MACE-MPA-0 (machine-learned potential) run on NiPd2Fe8Mn (#25) finished: volume per atom = 12.4 Å³ per atom
PET-OMat-S (machine-learned potential) run on Rh3Ni3Cu2Al8 (P4/mmm) finished: volume per atom = 12.9 Å³ per atom
r2SCAN run on SnPd5P (#123) finished: volume per atom = 15.6 Å³ per atom
r²SCAN+D3(BJ) run on tellurium dioxide (#113) (remark: doubtful) finished: volume per atom = 16.9 Å³ per atom; vs observed: TeO2 (P41212): volume = 14.70 Å³/atom (diffraction)
SevenNet-0 (machine-learned potential) run on MnGa4CuSe8 (#160), +4.5% biaxial strain parallel to (0001) finished: volume per atom = 23.2 Å³ per atom
EAM (force field) run on Ni3Co4Pt (#25), -1% biaxial strain parallel to (010) finished: volume per atom = 11.4 Å³ per atom
LDA run on Ga6NPAs4 (#6) finished: volume per atom = 19.6 Å³ per atom
PBEsol run on VNbCr2O8 (#47) finished: volume per atom = 10.1 Å³ per atom